Computed values

We ran r2SCAN meta-GGA on CaLa2SnN (P4/mmm) and found that its shear modulus is 47 GPa and its Young's modulus (Y) is 114 GPa.
We ran r2SCAN+DMFT at 600 K with a fixed double counting on TiMn (Pm-3m) and found that its spectral weight on magnetic ions normalised to the total at the poorer edge of the DMFT energy gap, assigned 0 if there is no gap or a broad band sets it is 0.00 % and its site-averaged persistent magnetic moment μ_Mn in DMFT is 0.49 μB.
When NbNdCa<sub>2</sub>O<sub>6</sub> (P2<sub>1</sub>, #4) is calculated with HSE06 hybrid DFT (remark: 4f levels left out), the computed energy gap is 5.38 eV.
When AgInTe2 (I-42d) is calculated with r2SCAN+rVV10, the shear modulus is 14 GPa and the Young's modulus (Y) is 37 GPa.
When Ba2Bi2O5 (P21/c) is calculated with r2SCAN+rVV10, the total magnetic moment per atom is 0.00 Bohr magnetons per atom.
When hexagonal beryllium nitride is calculated with HSE06 hybrid DFT, the computed smallest direct gap is 6.16 eV. In experiments on Be3N2 (Ia-3), the band gap is 3.8 eV (film, ellipsometry).
We ran r2SCAN meta-GGA on GeSi<sub>3</sub> (P-4m2, #115) and found that its ΔH<sub>f</sub> is 0.01 eV/atom.
When ZrYN<sub>2</sub> (R-3m, #166) is calculated with r2SCAN meta-GGA, the mass density is 6.57 g cm⁻³, the energy relative to the most stable decomposition products is -7 meV/atom, the atomisation energy per atom is 6.82 eV/atom and the DOS(E<sub>F</sub>) is 0.23 per eV per atom.
When Co<sub>9</sub>YSi<sub>4</sub> (I4/mcm, #140) (double counting: fixed, bands: r2scan, kelvin: 600) is calculated with r2SCAN+DMFT at 600 K with a fixed double counting, the spectral weight on magnetic ions normalised to the total at the poorer edge of the DMFT energy gap, assigned 0 if there is no gap or a broad band sets it is 0.00 %.
We ran r2SCAN meta-GGA on Ag<sub>3</sub>NiSc<sub>4</sub> (P4/mmm, #123) and found that its mass density is 6.21 g cm⁻³, its energy relative to the most stable decomposition products is 11 meV/atom, its atomisation energy per atom is 3.98 eV/atom and its DOS(E<sub>F</sub>) is 0.72 per eV per atom.
We ran r2SCAN meta-GGA on the NiTi<sub>2</sub>Zr(130) surface (Cmcm, #63) (spin-restricted) and found that its WF is 4.26 eV.
When ZnAlSbTe (Pmm2) is calculated with r2SCAN+rVV10, the average volume per atom is 28.7 A^3/atom.
We ran HSE06 hybrid DFT on Ga<sub>2</sub>SiO<sub>5</sub> (Pnnm, #58) and found that its computed smallest direct gap is 5.40 eV.
When VCa<sub>2</sub>O<sub>3</sub> (P-3m1, #164) is calculated with HSE06 hybrid DFT, the ΔH<sub>f</sub> is -2.81 eV/atom.
When antimony (Sb) (I-43m, #217) is calculated with r2SCAN+rVV10, the average volume per atom is 41.0 A^3/atom. Measurements on Sb (R-3m) find a volume of 30.21 Å³/atom (299 K, diffraction).
We ran r2SCAN meta-GGA on the (041) surface of V3C (Cmcm) and found that its surface energy is 2.92 J/m^2.